Task: estimate the HSE06@PBE result for CsRbPb₂Cl₆ (P4/mmm, #123).
Answer: theoretical Eg (direct) 2.506 eV

Q: What does GW (G₀W₀@PBE) give for monoclinic HfO₂ (P2₁/c, #14) (at 9 gigapascals)?
A: The theoretical Eg (direct) is 6.188 eV.
When HfO2 (monoclinic, P21/c) at ambient pressure is measured, the smallest direct gap is 5.61 eV (powder, 300 K, diffuse reflectance).